Formula; Symmetry; System; Functional; Remark; Result; experiment
trigonal YGa2Ge2; P-3m1, no. 164; -; vdW-DF2; -; volume 24.1 Å³/atom; -
CoSb2-type iridium dinitride; -; -2.4% uniaxial strain along [010]; r2SCAN; -; lowest optical phonon at the zone centre (negative if imaginary) 179.1 cm⁻¹; -
Heusler Co2MnGa; -; +1.6% uniaxial strain along [110]; r2SCAN; without LO-TO splitting; highest zone-center phonon frequency 280 cm-1; Co2MnGa (Fm-3m): highest zone-centre phonon 260 cm⁻¹ (film, room-temperature infrared reflectance and transmittance)
tetragonal silver aluminum diselenide; P-4m2, no. 115; -; PET-OMAD-S (machine-learned potential); -; volume 24.1 Å³/atom; AgAlSe2 (I-42d): volume 23.83 Å³/atom (diffraction)
trigonal SrGa2Si2; P-3m1, no. 164; -; HSE06; without LO-TO splitting; highest zone-center phonon frequency 323 cm-1; -
rhombohedral Sc2CS; R-3m, no. 166; -; r2SCAN; -; volume 15.3 Å³/atom; -
orthorhombic Rh2Ni2Mg3In; Fmmm, no. 69; +3% biaxial strain in the (100) plane; HSE03; -; volume 15.2 Å³/atom; -
triclinic AlSb3Nb4O16; P1, no. 1; -; r2SCAN; doubtful; mean electron effective mass 1.46 m_e; -
hexagonal CaYS2; P63/mmc, no. 194; -; r2SCAN; -; density of states within about 0.2 eV of the Fermi level 0.343 states/eV per atom; -
ZnCd5Te6; P31m; -; HISS+SOC; doubtful: it includes the strain energy of another functional's geometry; energy of mixing from ZnTe and CdTe in the P63mc structure 3.761 meV/atom; -
hexagonal gallia; P63/mmc, no. 194; -; PBEsol+D3(BJ); -; calculated smallest direct gap 2.115 eV; Ga2O3 (β, C2/m): smallest direct gap 4.9 eV (ARPES)
Sc2MnAuC; P4/mmm; at 6 GPa; r2SCAN; not the ground state; net magnetic moment 0.61 μB/atom; -
monoclinic Ti4MoWAl6; C2/m, no. 12; +1.6% uniaxial strain along [010]; r2SCAN; -; lowest optical phonon at the zone centre (negative if imaginary) 122.5 cm⁻¹; -
trigonal HfTi2C3; P-3m1, no. 164; -; HSE06; -; formation energy -0.72 eV/atom; -
orthorhombic ordered Si0.5Ge0.5C; Ama2, no. 40; -; rev-vdW-DF2; doubtful: the cell and its end members may not have kept one structure; energy of mixing from SiC and GeC in the Ama2 structure 62.7 meV/atom; -
trigonal Ni2Cd3; P-3m1, no. 164; -; HSE03; without LO-TO splitting; highest zone-center phonon frequency 202 cm-1; -